Calculated properties

When Sr2ZnCd3Al2Si2 (space group C2) is calculated with r2SCAN+SOC (remark: doubtful: it includes the strain energy of another functional's geometry), the formation energy is -0.30 eV per atom.
We ran r2SCAN on BaPtSeO6 (space group P312) and found that its formation energy is -1.34 eV per atom.
When SrCaAl (space group P4/nmm) is calculated with r2SCAN+D3(BJ), the formation energy is -0.10 eV per atom.
We ran HSE06 on LiIn2AsS2 (space group I-4m2) (remark: doubtful: it includes the strain energy of another functional's geometry) and found that its formation energy is -0.80 eV per atom.
When ordered Mg0.75Zn0.25ZrRh (space group I4mm) is calculated with PBEsol, the formation energy is -0.52 eV per atom.
We ran PBEsol on Ga2AlB3N2As4 (space group Cm) and found that its formation energy is -0.12 eV per atom.
When Pd2AgAl (space group P4/mmm) is calculated with PBEsol, the formation energy is -0.61 eV per atom.
In experiments on Li2TiO3 (C2/c), the formation enthalpy is -1671 kJ/mol (298.15 K, National Bureau of Standards selected value). When lithium metatitanate (space group Cmmm) is calculated with RPA@r2SCAN, the formation energy is -2.79 eV per atom.
When Hg4Zn2S3Se3 (space group P3m1) is calculated with GAM, the formation energy is -0.17 eV per atom.
We ran HSE06 on Lu2CoNi3 (space group R-3m) and found that its formation energy is -0.35 eV per atom.
We ran SCAN+rVV10 on La2Ir3Ga (space group R-3m) (remark: doubtful: it includes the strain energy of another functional's geometry) and found that its formation energy is -0.81 eV per atom.
We ran LDA on CaNi3Al2 (space group P6/mmm) and found that its formation energy is -0.52 eV per atom.